Relaxed structures from a DFT study of Br on F's site in YOF (R-3m)

They can include metastable forms and reference structures, such as a clean host or a free molecule. Learned potentials proposed many of the starting structures, and made any amorphous part.

A periodic cell (BrF21O22Y22), relaxed in r2SCAN with forces of up to 0.19 eV/Å left:
66
Lattice="7.5924 -6.5752 0 -7.5924 -2.1917 6.2998 -1.8981 -7.6711 -6.2998" pbc="T T T"
F 0.016 -8.791 -5.644
Y 3.741 -13.115 -4.654
Y -1.896 -9.887 -4.636
Y 1.889 -9.877 -4.573
O -1.914 -7.65 -4.236
O 3.804 -10.942 -4.067
O -0.012 -10.973 -4.037
O 1.833 -7.707 -3.98
O -1.886 -9.83 -2.379
O -3.815 -6.563 -2.406
O -0.026 -6.573 -2.375
O 0.003 -13.13 -2.266
O -5.744 -9.861 -2.308
O 1.922 -9.906 -2.34
O 5.682 -9.826 -2.326
O 3.74 -6.594 -2.205
Y -1.923 -7.648 -2.063
Y 3.809 -10.962 -1.772
Y 0.006 -10.938 -1.755
Y -5.694 -7.661 -1.766
Y -0.041 -4.394 -1.754
Y -3.798 -10.878 -1.701
Y 1.834 -7.716 -1.706
Y 5.675 -7.689 -1.692
F -1.923 -5.349 -0.856
F 0.109 -8.854 -0.827
F -3.919 -8.782 -0.845
F 1.93 -12.066 -0.664
F -5.674 -12.034 -0.663
F -1.89 -11.953 -0.684
F 3.747 -8.81 -0.674
F -7.561 -8.737 -0.665
F -0.036 -2.231 -0.665
F 1.816 -5.521 -0.643
Br -1.887 -7.661 0.534
F -1.891 -14.168 0.65
F -3.801 -10.881 0.715
F 0.015 -10.918 0.728
F -5.654 -7.685 0.73
F 1.847 -7.721 0.739
F 5.63 -7.683 0.663
F -3.76 -4.405 0.733
F -0.074 -4.409 0.731
F 3.763 -4.384 0.67
Y -1.894 -12.007 1.73
Y 3.777 -8.759 1.737
Y -7.576 -8.727 1.662
Y -5.674 -5.498 1.758
Y 1.851 -5.494 1.754
Y -3.902 -8.82 1.897
Y 0.098 -8.838 1.901
Y -1.917 -5.35 1.901
O 1.941 -9.92 2.344
O -7.591 -6.558 2.276
O 3.761 -6.567 2.263
O -1.91 -3.208 2.331
O -1.905 -9.85 2.385
O -3.821 -6.565 2.405
O 0.007 -6.561 2.4
O 0.036 -8.784 4.102
O -5.716 -5.492 4.064
O -1.906 -5.424 4.093
Y -3.829 -6.568 4.618
Y 0.012 -6.545 4.613
Y -5.663 -3.314 4.618
F -1.906 -7.658 5.603

A periodic cell (BrF21O22Y22, charge +2), relaxed in r2SCAN with forces of up to 0.13 eV/Å left:
66
Lattice="7.5924 -6.5752 0 -7.5924 -2.1917 6.2998 -1.8981 -7.6711 -6.2998" pbc="T T T"
F -0.003 -8.787 -5.597
Y 3.812 -13.158 -4.672
Y -1.84 -9.862 -4.6
Y 1.894 -9.938 -4.511
O 0.051 -11.009 -3.985
O 1.845 -7.775 -3.958
O -1.939 -7.653 -4.025
O 1.995 -14.179 -3.924
O 3.789 -11.087 -3.899
O 5.694 -9.771 -2.374
O -0.043 -13.227 -2.322
O -5.706 -9.874 -2.294
O -1.814 -9.89 -2.339
O 0.025 -6.575 -2.337
O 1.88 -9.856 -2.197
Y -1.742 -7.777 -1.865
O -3.679 -6.642 -1.932
Y 5.704 -7.644 -1.766
Y 0.061 -4.347 -1.797
Y -3.784 -11.005 -1.731
Y 0.004 -11.032 -1.736
Y 3.843 -10.825 -1.691
Y -5.789 -7.743 -1.696
Y 1.896 -7.66 -1.689
F -5.687 -12.069 -0.67
F -1.903 -12.052 -0.704
F 1.786 -12.09 -0.703
F -7.626 -8.806 -0.698
F 3.828 -8.702 -0.718
F 1.873 -5.472 -0.682
F -1.668 -5.179 -0.701
F 0.047 -2.235 -0.734
F -3.763 -9.118 -0.635
F -0.133 -8.61 -0.513
Br -3.519 -6.723 0.126
F 5.723 -7.68 0.646
F 3.811 -4.42 0.635
F -1.901 -14.229 0.66
F 0.011 -10.94 0.691
F 1.98 -7.668 0.731
F -3.817 -11.134 0.802
F -5.822 -7.811 0.751
F 0.101 -4.324 0.775
F -3.802 -4.173 0.751
Y -1.897 -12.066 1.712
Y -7.606 -8.778 1.717
Y 1.922 -5.496 1.722
Y -5.743 -5.431 1.705
Y -3.915 -8.989 1.771
Y 0.079 -8.808 1.783
Y 3.832 -8.713 1.767
Y -1.759 -5.287 1.754
O -3.659 -6.65 2.146
O -1.903 -9.772 2.192
O -0.057 -6.613 2.198
O 1.906 -9.872 2.324
O -7.59 -6.547 2.271
O -1.847 -3.211 2.33
O -5.587 -5.518 3.926
O -3.826 -8.751 3.993
O 0.014 -8.781 4.02
O -1.909 -5.502 3.976
Y -0.02 -6.609 4.541
Y -3.775 -6.589 4.599
Y -5.666 -3.321 4.586
F -1.893 -7.672 5.615

A periodic cell (BrF21O22Y22, charge -2), relaxed in r2SCAN with forces of up to 0.36 eV/Å left:
66
Lattice="7.5924 -6.5752 0 -7.5924 -2.1917 6.2998 -1.8981 -7.6711 -6.2998" pbc="T T T"
F 0.008 -8.751 -5.637
Y 3.716 -13.131 -4.671
Y 1.927 -9.851 -4.595
Y -1.896 -9.989 -4.549
O -1.938 -7.636 -4.244
O 0.089 -10.906 -4.099
O 3.82 -10.943 -4.06
O 1.842 -7.687 -3.991
O 1.915 -9.891 -2.353
O 0 -6.602 -2.371
O -3.871 -6.539 -2.421
O -5.75 -9.867 -2.301
O 5.691 -9.805 -2.318
O -1.851 -9.688 -2.312
O 0.102 -13.164 -2.201
O 3.745 -6.631 -2.201
Y -1.965 -7.568 -2.085
Y -0.081 -10.974 -1.822
Y -3.695 -10.919 -1.764
Y 3.775 -10.949 -1.763
Y -5.678 -7.696 -1.765
Y -0.029 -4.393 -1.768
Y 1.829 -7.736 -1.694
Y 5.705 -7.67 -1.69
F -1.93 -5.377 -1
F -3.888 -8.8 -0.835
F 0.168 -8.924 -0.705
F 3.734 -8.835 -0.667
F -7.581 -8.742 -0.67
F 1.813 -5.506 -0.654
F -5.715 -12.025 -0.647
F 1.959 -12.037 -0.64
F -1.888 -11.943 -0.599
F -0.034 -2.239 -0.63
F -1.894 -14.168 0.638
F 5.602 -7.656 0.635
Br -1.893 -7.563 0.555
F -0.098 -4.445 0.617
F -3.792 -10.887 0.705
F -5.658 -7.695 0.702
F 1.854 -7.687 0.711
F -3.701 -4.443 0.725
F 3.778 -4.386 0.667
F 0.018 -10.99 0.756
Y -1.886 -12.021 1.747
Y -7.595 -8.758 1.651
Y 3.741 -8.727 1.732
Y -5.646 -5.506 1.743
Y 1.756 -5.437 1.832
Y 0.092 -8.873 1.867
Y -3.888 -8.813 1.889
Y -1.771 -5.28 2.025
O 1.95 -9.933 2.317
O -7.587 -6.587 2.279
O 3.74 -6.554 2.26
O -2.004 -3.115 2.289
O -1.915 -9.854 2.361
O 0.035 -6.715 2.383
O -3.852 -6.599 2.427
O 0.031 -8.822 4.088
O -5.738 -5.474 4.054
O -2.024 -5.484 4.188
Y -3.872 -6.592 4.626
Y 0.007 -6.423 4.563
Y -5.669 -3.297 4.615
F -1.904 -7.671 5.594

A periodic cell (BrF21O22Y22, charge -1, atomic moments summing to 0.6 μB), relaxed in r2SCAN with forces of up to 0.26 eV/Å left:
66
Lattice="7.5924 -6.5752 0 -7.5924 -2.1917 6.2998 -1.8981 -7.6711 -6.2998" pbc="T T T"
F 0.011 -8.768 -5.639
Y 3.722 -13.12 -4.668
Y -1.898 -9.94 -4.585
Y 1.906 -9.859 -4.588
O -1.934 -7.645 -4.241
O 0.044 -10.932 -4.071
O 3.81 -10.934 -4.069
O 1.843 -7.695 -3.984
O 1.912 -9.898 -2.352
O -0.013 -6.602 -2.369
O -3.861 -6.539 -2.427
O -5.749 -9.863 -2.302
O 5.686 -9.815 -2.322
O -1.857 -9.743 -2.336
O 0.053 -13.149 -2.235
O 3.744 -6.617 -2.198
Y -1.966 -7.592 -2.079
Y -0.038 -10.956 -1.785
Y 3.787 -10.949 -1.771
Y -5.692 -7.674 -1.766
Y -0.034 -4.398 -1.761
Y -3.742 -10.899 -1.733
Y 1.831 -7.728 -1.694
Y 5.695 -7.68 -1.69
F -1.932 -5.379 -0.962
F -3.893 -8.779 -0.87
F -5.692 -12.024 -0.654
F 1.942 -12.046 -0.652
F 0.174 -8.914 -0.713
F 3.736 -8.83 -0.669
F -7.574 -8.735 -0.668
F 1.812 -5.507 -0.654
F -1.893 -11.954 -0.641
F -0.035 -2.235 -0.647
Br -1.888 -7.606 0.547
F -1.892 -14.172 0.647
F 5.612 -7.668 0.647
F 0.012 -10.977 0.747
F -3.792 -10.869 0.702
F -5.649 -7.694 0.713
F 1.858 -7.685 0.729
F -3.715 -4.433 0.731
F -0.095 -4.431 0.652
F 3.764 -4.388 0.67
Y -1.886 -12.017 1.737
Y -7.585 -8.748 1.66
Y 3.757 -8.74 1.732
Y -5.654 -5.507 1.748
Y 1.796 -5.463 1.794
Y 0.096 -8.861 1.875
Y -3.89 -8.811 1.899
Y -1.829 -5.308 1.98
O 1.948 -9.929 2.324
O -7.585 -6.583 2.281
O 3.744 -6.558 2.262
O -1.969 -3.143 2.314
O -1.908 -9.854 2.377
O 0.024 -6.66 2.394
O -3.83 -6.58 2.423
O 0.036 -8.801 4.095
O -5.727 -5.48 4.057
O -1.976 -5.465 4.154
Y -3.854 -6.58 4.625
Y 0.008 -6.491 4.588
Y -5.667 -3.305 4.615
F -1.902 -7.666 5.597

A periodic cell (BrF21O22Y22, charge +1, atomic moments summing to 0.9 μB), relaxed in r2SCAN with forces of up to 0.28 eV/Å left:
66
Lattice="7.5924 -6.5752 0 -7.5924 -2.1917 6.2998 -1.8981 -7.6711 -6.2998" pbc="T T T"
F 0.014 -8.779 -5.654
Y 3.765 -13.121 -4.62
Y -1.863 -9.846 -4.632
Y 1.862 -9.903 -4.544
O -1.906 -7.645 -4.183
O -0.003 -10.977 -4.026
O 3.784 -10.935 -4.032
O 1.78 -7.758 -3.937
O -1.863 -9.84 -2.367
O -3.8 -6.553 -2.378
O -0.016 -6.56 -2.362
O 0.003 -13.131 -2.261
O 1.882 -9.894 -2.26
O 5.7 -9.834 -2.333
O 3.727 -6.602 -2.202
Y -1.906 -7.658 -2.021
Y 3.819 -10.956 -1.75
Y -5.688 -7.672 -1.764
Y -0.006 -4.395 -1.786
Y -3.804 -10.885 -1.7
Y -0.016 -10.947 -1.736
Y 1.807 -7.719 -1.653
Y 5.7 -7.701 -1.704
F -3.89 -8.805 -0.904
F -1.86 -5.318 -0.827
F -5.695 -12.063 -0.657
F 1.941 -12.092 -0.662
F -1.92 -11.978 -0.679
F 3.769 -8.809 -0.668
F -7.577 -8.748 -0.682
F -0.037 -8.748 -0.692
F 0.05 -2.254 -0.731
F 1.829 -5.479 -0.641
F 5.68 -7.681 0.637
F -1.905 -14.19 0.66
F -3.845 -10.912 0.708
F 0.002 -10.925 0.683
F -5.635 -7.74 0.736
F 1.861 -7.696 0.725
Br -2.162 -7.535 0.656
F -0.027 -4.355 0.732
F 3.789 -4.404 0.682
F -3.741 -4.407 0.755
Y -1.907 -12.037 1.724
Y -7.592 -8.741 1.666
Y 3.777 -8.746 1.727
Y -5.733 -5.455 1.654
Y 0.045 -8.803 1.84
Y 1.879 -5.487 1.759
Y -3.965 -8.973 1.932
Y -1.805 -5.225 1.886
O -7.584 -6.552 2.249
O 1.895 -9.901 2.294
O 3.784 -6.571 2.271
O -1.889 -3.14 2.339
O -1.926 -9.874 2.352
O -3.81 -6.581 2.353
O 0.013 -6.545 2.362
O -5.584 -5.553 3.937
O -3.858 -2.206 3.981
O 0.025 -8.784 4.054
O -1.912 -5.432 4.055
Y 0.023 -6.564 4.597
Y -5.66 -3.315 4.569
Y -3.765 -6.596 4.695
F -1.886 -7.665 5.597

A periodic cell (BrF21O22Y22, charge +4), relaxed in r2SCAN with forces of up to 0.11 eV/Å left:
66
Lattice="7.5924 -6.5752 0 -7.5924 -2.1917 6.2998 -1.8981 -7.6711 -6.2998" pbc="T T T"
F 0.007 -8.787 -5.598
Y 3.81 -13.158 -4.694
Y -1.849 -9.85 -4.629
Y 1.876 -9.953 -4.526
O 0.032 -11.005 -3.975
O -1.943 -7.651 -4.026
O 2 -14.179 -3.911
O 3.781 -11.086 -3.889
O 1.838 -7.789 -3.924
O -1.822 -9.899 -2.358
O 5.695 -9.778 -2.383
O -0.053 -13.211 -2.326
O -5.693 -9.866 -2.278
O 0.018 -6.563 -2.33
O 1.864 -9.845 -2.213
Y -1.73 -7.79 -1.876
O -3.674 -6.641 -1.874
Y 5.723 -7.641 -1.754
Y 0.061 -4.348 -1.782
Y -3.792 -11.003 -1.717
Y -0.004 -11.03 -1.72
Y 3.825 -10.789 -1.696
Y -5.825 -7.733 -1.701
Y 1.887 -7.645 -1.66
F -5.689 -12.077 -0.678
F 1.799 -12.073 -0.714
F -1.913 -12.049 -0.707
F -7.63 -8.796 -0.697
F 3.826 -8.709 -0.714
F 1.881 -5.47 -0.69
F -1.729 -5.172 -0.69
F 0.043 -2.224 -0.742
F -3.675 -9.046 -0.636
F -0.127 -8.632 -0.527
Br -3.527 -6.715 0.108
F 5.717 -7.677 0.646
F 3.802 -4.419 0.644
F -1.905 -14.23 0.659
F 0.01 -10.953 0.703
F 1.981 -7.669 0.738
F 0.103 -4.324 0.749
F -3.829 -11.124 0.793
F -5.782 -7.827 0.753
F -3.8 -4.234 0.781
Y -1.894 -12.088 1.695
Y -7.614 -8.782 1.706
Y 1.924 -5.501 1.716
Y -5.758 -5.431 1.699
Y -3.91 -9.039 1.79
Y 0.081 -8.811 1.774
Y 3.841 -8.708 1.768
Y -1.725 -5.271 1.758
O -3.634 -6.671 2.097
O -1.896 -9.8 2.215
O -0.046 -6.616 2.203
O 1.915 -9.867 2.329
O -7.588 -6.57 2.274
O -1.843 -3.202 2.337
O -5.588 -5.52 3.912
O 0.021 -8.778 4.01
O -3.822 -8.747 3.981
O -1.919 -5.494 3.962
Y -0.026 -6.605 4.545
Y -3.776 -6.582 4.609
Y -5.661 -3.319 4.596
F -1.896 -7.67 5.603

A periodic cell (BrF21O22Y22, charge +3, atomic moments summing to 0.9 μB), relaxed in r2SCAN with forces of up to 0.14 eV/Å left:
66
Lattice="7.5924 -6.5752 0 -7.5924 -2.1917 6.2998 -1.8981 -7.6711 -6.2998" pbc="T T T"
F -0.003 -8.782 -5.602
Y 3.808 -13.155 -4.698
Y -1.846 -9.852 -4.618
Y 1.876 -9.941 -4.518
O 0.036 -11.005 -3.986
O -1.948 -7.648 -4.028
O 2 -14.172 -3.918
O 3.78 -11.087 -3.897
O 1.833 -7.777 -3.946
O 5.69 -9.775 -2.378
O -0.055 -13.217 -2.328
O -5.703 -9.867 -2.285
O -1.821 -9.894 -2.349
O 0.015 -6.565 -2.334
O 1.866 -9.847 -2.206
Y -1.736 -7.788 -1.877
O -3.678 -6.639 -1.88
Y 5.714 -7.642 -1.768
Y 0.052 -4.346 -1.792
Y -3.792 -10.998 -1.727
Y -0.003 -11.029 -1.733
Y 3.823 -10.793 -1.701
Y -5.824 -7.737 -1.705
Y 1.883 -7.653 -1.679
F -5.692 -12.071 -0.676
F -1.916 -12.051 -0.71
F 1.787 -12.082 -0.709
F -7.635 -8.798 -0.7
F 3.822 -8.702 -0.719
F 1.874 -5.47 -0.691
F -1.714 -5.175 -0.688
F 0.04 -2.225 -0.742
F -3.712 -9.064 -0.64
F -0.132 -8.617 -0.522
Br -3.531 -6.711 0.11
F 5.716 -7.674 0.637
F 3.803 -4.418 0.634
F -1.907 -14.227 0.654
F 0.005 -10.944 0.691
F -5.797 -7.821 0.742
F 1.98 -7.664 0.733
F -3.828 -11.125 0.792
F 0.101 -4.32 0.751
F -3.802 -4.206 0.763
Y -1.897 -12.074 1.703
Y -7.615 -8.776 1.709
Y 1.92 -5.495 1.716
Y -5.76 -5.423 1.701
Y -3.917 -9.024 1.783
Y 0.078 -8.807 1.776
Y 3.835 -8.705 1.766
Y -1.735 -5.267 1.756
O -3.65 -6.658 2.115
O -1.903 -9.784 2.197
O -0.057 -6.61 2.194
O 1.91 -9.867 2.32
O -7.59 -6.558 2.267
O -1.847 -3.199 2.329
O -5.592 -5.518 3.916
O 0.015 -8.776 4.012
O -3.829 -8.746 3.981
O -1.923 -5.493 3.963
Y -0.028 -6.604 4.536
Y -3.783 -6.582 4.601
Y -5.668 -3.317 4.587
F -1.899 -7.667 5.599

A periodic cell (BrF21O22Y22, charge -2), relaxed in r2SCAN with forces of up to 0.54 eV/Å left:
66
Lattice="7.5924 -6.5752 0 -7.5924 -2.1917 6.2998 -1.8981 -7.6711 -6.2998" pbc="T T T"
F 0.046 -8.792 -5.641
Y 3.715 -13.212 -4.598
Y 1.9 -9.879 -4.592
Y -1.98 -9.807 -4.568
O -1.83 -7.561 -4.339
O 3.808 -10.934 -4.069
O -0.007 -10.949 -4.033
O 1.878 -7.682 -3.992
O 1.932 -9.863 -2.381
O 0.004 -13.139 -2.257
O -1.752 -9.848 -2.29
O 5.696 -9.798 -2.332
O -0.061 -6.637 -2.331
O -3.891 -6.394 -2.334
O -5.796 -9.909 -2.247
Y -2.146 -7.694 -2.18
O 3.758 -6.589 -2.223
Y 3.797 -10.884 -1.751
Y -3.768 -10.78 -1.777
Y -5.633 -7.698 -1.825
Y 0.057 -10.961 -1.747
Y 1.829 -7.703 -1.698
Y 5.689 -7.666 -1.727
Y -0.046 -4.426 -1.732
F -1.94 -5.278 -0.817
F -5.666 -12.051 -0.67
F -1.873 -11.945 -0.686
F -3.948 -8.774 -0.681
F 3.739 -8.78 -0.655
F -7.559 -8.735 -0.656
F 1.827 -5.511 -0.673
F 1.899 -12.005 -0.634
F 0.361 -9.015 -0.592
F -0.032 -2.244 -0.65
Br -1.757 -7.676 0.436
F -1.863 -14.117 0.637
F 5.633 -7.683 0.578
F -3.782 -10.899 0.703
F -5.66 -7.633 0.734
F -3.778 -4.411 0.741
F -0.049 -4.426 0.71
F 3.763 -4.38 0.654
F 0.007 -11 0.824
F 1.883 -7.655 0.769
Y -1.901 -12.027 1.726
Y -7.545 -8.718 1.689
Y -3.861 -8.804 1.844
Y 3.89 -8.689 1.816
Y -5.662 -5.486 1.764
Y 1.817 -5.455 1.76
Y 0.159 -8.846 1.881
Y -1.903 -5.411 1.886
O 3.66 -6.496 2.225
O -7.588 -6.576 2.327
O -1.89 -3.334 2.273
O 1.975 -9.915 2.354
O -1.897 -9.83 2.359
O -3.797 -6.586 2.384
O 0.01 -6.586 2.419
O 0.04 -8.791 4.103
O -5.7 -5.511 4.063
O -1.895 -5.431 4.089
Y -3.798 -6.559 4.614
Y 0.023 -6.536 4.63
Y -5.679 -3.334 4.637
F -1.896 -7.652 5.615

A periodic cell (BrF43O44Y44), relaxed in r2SCAN:
132
Lattice="-1.8981 -1.0959 12.5995 -11.3886 2.1917 -6.2998 3.7962 -10.9587 -6.2998" pbc="T T T"
O -7.597 -8.757 -10.536
O -5.695 -7.671 -8.702
O -7.593 -4.329 -8.658
Y -7.599 -8.754 -8.376
Y -3.808 -8.78 -8.069
Y -5.714 -5.479 -8.071
F -7.595 -6.429 -7.167
F -1.928 -9.849 -6.981
F -3.84 -6.602 -6.989
F -9.487 -3.323 -6.981
Br -7.592 -8.763 -5.765
F -3.826 -8.792 -5.57
F -0.024 -8.751 -5.629
F -9.446 -5.492 -5.57
F -5.74 -5.5 -5.577
F -1.926 -5.481 -5.62
F -7.584 -2.201 -5.63
F -9.455 1.079 -5.64
Y -1.887 -9.858 -4.562
Y 1.855 -9.827 -4.649
Y -0.014 -6.556 -4.573
Y -9.498 -3.273 -4.565
Y -5.683 -3.277 -4.566
Y -7.578 -0.01 -4.589
Y -3.811 -6.59 -4.55
Y -7.594 -6.437 -4.411
O -1.902 -7.67 -4.007
O 1.885 -7.644 -4.048
O -3.808 -4.396 -4.005
O -7.595 -4.301 -3.956
O -9.488 -1.094 -4.042
O -5.672 -1.106 -4.03
O -5.669 -7.655 -3.901
O 1.896 -9.853 -2.401
O -11.391 0.015 -2.395
O -7.551 -0.021 -2.356
O -1.875 -9.853 -2.277
O -3.769 -6.572 -2.261
O -0.001 -6.576 -2.302
O -9.51 -3.261 -2.284
O -5.689 -3.277 -2.279
O -1.906 -3.309 -2.279
O -3.815 0.013 -2.276
O -5.645 -9.887 -2.219
O -7.594 -6.518 -2.218
Y 1.917 -7.663 -1.771
Y -9.491 -1.064 -1.765
Y -5.667 -7.656 -1.699
Y -1.879 -7.672 -1.726
Y -9.516 -7.645 -1.699
Y -3.798 -4.392 -1.727
Y -0.002 -4.402 -1.741
Y -7.602 -4.319 -1.688
Y -5.698 -1.089 -1.742
Y -1.948 -1.124 -1.695
F -9.355 1.03 -0.844
F -7.589 -8.759 -0.716
F -3.767 -8.764 -0.664
F 0.056 -8.781 -0.683
F -5.685 -5.465 -0.672
F -1.885 -5.488 -0.672
F -9.514 -5.434 -0.689
F -7.614 -2.158 -0.68
F -3.813 -2.205 -0.692
F -0.009 -2.215 -0.697
F 0.032 -10.982 0.726
F -5.678 -7.664 0.68
F -1.871 -7.679 0.687
F -9.496 -7.615 0.661
F -7.601 -4.363 0.677
F -3.793 -4.39 0.681
F 0.006 -4.398 0.671
F -5.701 -1.097 0.67
F -1.942 -1.114 0.657
F -9.485 -1.038 0.72
Y -3.779 -8.766 1.735
Y -7.552 -8.738 1.651
Y -5.688 -5.477 1.73
Y -1.899 -5.486 1.733
Y -9.501 -5.442 1.71
Y -11.395 -2.165 1.744
Y -7.586 -2.199 1.74
Y -3.816 -2.204 1.718
Y -0.006 -2.233 1.654
Y 0.018 -8.766 1.752
Y -9.374 1.032 1.885
O -5.678 -9.862 2.255
O -1.888 -9.862 2.291
O -7.592 -6.556 2.254
O -3.79 -6.58 2.281
O 0.005 -6.571 2.291
O -5.713 -3.305 2.27
O -1.904 -3.295 2.262
O -9.495 -3.245 2.272
O -7.521 -0.036 2.348
O -3.804 0.001 2.261
O 1.869 -9.844 2.397
O -11.392 -0.023 2.394
O -3.801 -8.759 4.004
O -0.028 -8.738 4.037
O -5.688 -5.489 4.002
O -1.906 -5.472 4.005
O -11.395 -2.217 4.033
O -7.578 -2.21 4.025
O -3.843 -2.217 3.952
Y -1.911 -3.266 4.536
Y -3.778 -0.011 4.536
Y -1.916 -9.846 4.559
Y -3.8 -6.574 4.561
Y -0.012 -6.548 4.569
Y -9.489 -3.288 4.56
Y -5.694 -3.308 4.559
Y -11.385 -0.023 4.599
Y -7.537 -0.024 4.616
F -2.021 -1.158 5.442
F -0.029 -10.942 5.605
F -1.919 -7.652 5.624
F -7.595 -4.422 5.615
F -3.781 -4.378 5.617
F -0.013 -4.313 5.612
F -9.466 -1.116 5.61
F -5.658 -1.098 5.626
F -0.019 -6.53 6.974
F -5.693 -3.302 6.969
F -1.919 -3.239 7.021
F -7.569 -0.008 6.986
Y -3.816 -4.407 8.036
Y -5.704 -1.094 8.041
Y -2.016 -1.158 8.186
O -1.911 -5.468 8.586
O -3.868 -2.236 8.64
O -1.945 -1.117 10.379

A periodic cell (BrF43O44Y44, charge +2), relaxed in r2SCAN with forces of up to 0.10 eV/Å left:
132
Lattice="-1.8981 -1.0959 12.5995 -11.3886 2.1917 -6.2998 3.7962 -10.9587 -6.2998" pbc="T T T"
O -7.624 -8.739 -10.354
O -5.667 -7.672 -8.647
O -7.594 -4.298 -8.642
Y -7.45 -8.857 -8.195
Y -5.655 -5.422 -8.082
Y -3.77 -8.729 -8.023
F -1.885 -9.839 -6.973
F -3.831 -6.557 -6.987
F -7.368 -6.285 -6.984
F -9.471 -3.204 -7.013
F -3.774 -8.775 -5.602
F 0.013 -8.771 -5.612
F -1.892 -5.517 -5.618
F -7.572 -2.154 -5.618
F -9.51 1.139 -5.628
F -5.609 -5.383 -5.518
F -9.491 -5.267 -5.544
Y 1.903 -9.853 -4.673
Y -3.785 -6.573 -4.574
Y -7.61 0.03 -4.554
Y -1.869 -9.851 -4.543
Y 0.015 -6.591 -4.545
Y -7.456 -6.332 -4.523
Y -9.494 -3.221 -4.543
Y -5.658 -3.216 -4.538
O -5.768 -7.693 -4.093
O -1.883 -7.671 -3.991
O -3.78 -4.388 -3.975
O -7.56 -4.259 -3.955
O -9.485 -1.062 -4.019
O -5.737 -1.052 -3.95
O 1.922 -7.756 -3.944
O -11.355 -0.027 -2.351
O -5.684 -9.855 -2.283
O -1.897 -9.883 -2.28
O -3.831 -6.6 -2.32
O 0.031 -6.567 -2.278
O -7.599 -6.519 -2.306
O -9.497 -3.256 -2.273
O -5.671 -3.252 -2.259
O -1.894 -3.31 -2.257
O -3.802 0.021 -2.263
O -7.65 0.052 -2.228
O 2.011 -9.908 -1.932
Y -9.459 -7.663 -1.703
Y -5.699 -7.666 -1.746
Y -1.9 -7.666 -1.736
Y 1.944 -7.534 -1.704
Y -3.799 -4.389 -1.723
Y 0.003 -4.368 -1.741
Y -7.577 -4.322 -1.687
Y -9.495 -1.104 -1.719
Y -5.708 -1.063 -1.693
Y -1.941 -1.131 -1.701
F -3.788 -8.758 -0.685
F -7.601 -8.746 -0.731
F -0.09 -8.734 -0.688
F -9.491 -5.466 -0.695
F -5.697 -5.474 -0.692
F -1.909 -5.509 -0.694
F -7.57 -2.163 -0.661
F -3.802 -2.182 -0.67
F 0.004 -2.176 -0.691
F -9.677 1.233 -0.528
Br 2.176 -10.003 0.154
F -5.709 -7.67 0.65
F -9.474 -7.648 0.637
F -1.91 -7.658 0.708
F -7.597 -4.367 0.685
F -3.796 -4.373 0.687
F -0.003 -4.381 0.685
F -9.474 -1.063 0.673
F -1.912 -1.097 0.681
F -5.642 -1.047 0.73
F -0.148 -11.064 0.781
Y -3.813 -8.752 1.729
Y -7.555 -8.737 1.698
Y -0.094 -8.697 1.726
Y -5.677 -5.459 1.716
Y -1.919 -5.483 1.723
Y -9.477 -5.448 1.729
Y -11.387 -2.196 1.721
Y -7.579 -2.184 1.744
Y -3.798 -2.19 1.744
Y -0.005 -2.218 1.687
Y -9.404 1.057 1.78
O 2.03 -9.919 2.169
O -11.399 0.095 2.209
O -5.686 -9.845 2.284
O -1.921 -9.823 2.312
O -7.583 -6.556 2.268
O -3.808 -6.576 2.28
O -0.024 -6.56 2.314
O -5.7 -3.28 2.278
O -1.906 -3.297 2.28
O -9.486 -3.247 2.267
O -7.561 0.003 2.314
O -3.701 0.054 2.375
O -3.799 -8.753 4.02
O 0.073 -8.806 3.951
O -5.663 -5.458 3.987
O -1.904 -5.516 4.001
O -7.594 -2.178 4.011
O -3.835 -2.206 3.987
O -11.393 -2.122 3.967
Y -1.913 -3.344 4.527
Y -1.9 -9.85 4.564
Y -3.794 -6.57 4.564
Y 0.006 -6.582 4.568
Y -5.709 -3.296 4.569
Y -9.485 -3.231 4.558
Y -3.884 -0.067 4.606
Y -11.393 0.027 4.554
Y -7.591 -0.002 4.598
F 0.01 -10.943 5.638
F -1.85 -7.696 5.604
F -7.597 -4.38 5.6
F -3.8 -4.385 5.625
F -0.022 -4.381 5.62
F -1.918 -1.411 5.609
F -9.508 -1.06 5.624
F -5.721 -1.113 5.612
F 0.008 -6.606 7.015
F -5.722 -3.274 7.001
F -7.587 0.002 6.997
F -1.931 -3.391 7.078
Y -3.811 -4.449 8.053
Y -2.032 -1.314 8.077
Y -5.749 -1.094 8.079
O -1.89 -5.52 8.608
O -3.876 -2.276 8.643
O -1.947 -1.088 10.296
